DFT results

N12 predicts that Ca3Cu7MgZn (R3m, no. 160) has a mean atomic volume of 17.0 Å³ per atom. MACE-MPA-0 (machine-learned potential) predicts that ordered NiGe0.5Si0.5 (Pmc2_1, no. 26) has a mean atomic volume of 12.9 Å³ per atom. r2SCAN predicts that Pd3CuAu4 (Cmmm) has a mean atomic volume of 15.8 Å³ per atom. PBEsol predicts that Ag4Cd2Ge2SeSTe6 (Pm) has a mean atomic volume of 29.2 Å³ per atom. PET-OMat-S (machine-learned potential) gives V3RuTe6 (R-3, no. 148) (remark: not the ground state) a mean atomic volume of 23.9 Å³ per atom. rVV10 predicts that Bi2OS2 (C2/m) has a mean atomic volume of 24.0 Å³ per atom. PET-OMat-S (machine-learned potential) predicts that Fe4Co5Al3 (Imm2) has a mean atomic volume of 11.5 Å³ per atom. r2SCAN+rVV10 predicts that Fe2PtPdNi2 (P4/mmm, no. 123) has a mean atomic volume of 12.6 Å³ per atom. r2SCAN gives SrNiSi3 (I4mm, no. 107) a mean atomic volume of 17.0 Å³ per atom. PET-OMat-S (machine-learned potential) gives Ag7In3 (C2/m, no. 12) a mean atomic volume of 19.4 Å³ per atom. r2SCAN gives V2Rh2In (I4/mmm, no. 139) a mean atomic volume of 14.8 Å³ per atom. PBEsol gives antiperovskite Mn4N (Pm-3m, no. 221) (remark: doubtful) a mean atomic volume of 10.0 Å³ per atom. When it is measured, the volume is 11.57 Å³/atom (diffraction). PET-OMat-S (machine-learned potential) gives Hf3ZrMn2GaSb2 (Amm2, no. 38) (remark: not the ground state) a mean atomic volume of 20.6 Å³ per atom. PBEsol predicts that Co7Ge3 (C2/m, no. 12) has a mean atomic volume of 11.0 Å³ per atom. r2SCAN gives BaPtO3 (P63mc) a mean atomic volume of 15.7 Å³ per atom. MACE-MPA-0 (machine-learned potential) gives Zr2IrNiGe4 (Pm, no. 6) a mean atomic volume of 17.7 Å³ per atom. SCAN+rVV10 predicts that ordered HgS0.25Se0.75 (Amm2, no. 38) has a mean atomic volume of 28.0 Å³ per atom. r2SCAN gives La2Co2PbGe3Si2 (C2, no. 5) a mean atomic volume of 19.2 Å³ per atom. r2SCAN gives Nb6MoW (Cmmm) a mean atomic volume of 17.3 Å³ per atom. HSE06+D3 predicts that Bi6Se4S2Te3 (P-1) has a mean atomic volume of 30.4 Å³ per atom. MS1 gives NbRh3 (Pm-3m) a mean atomic volume of 14.3 Å³ per atom. Measurements on it find a volume of 14.34 Å³/atom (diffraction). r2SCAN predicts that LiRuO3 (C2/m, no. 12) has a mean atomic volume of 10.1 Å³ per atom. rMS-RPBEl predicts that ScAg3P2O8 (C2/m, no. 12) has a mean atomic volume of 13.4 Å³ per atom. PET-OMAD-S (machine-learned potential) gives Mo5Pt4 (I4/mmm, no. 139) a mean atomic volume of 15.0 Å³ per atom.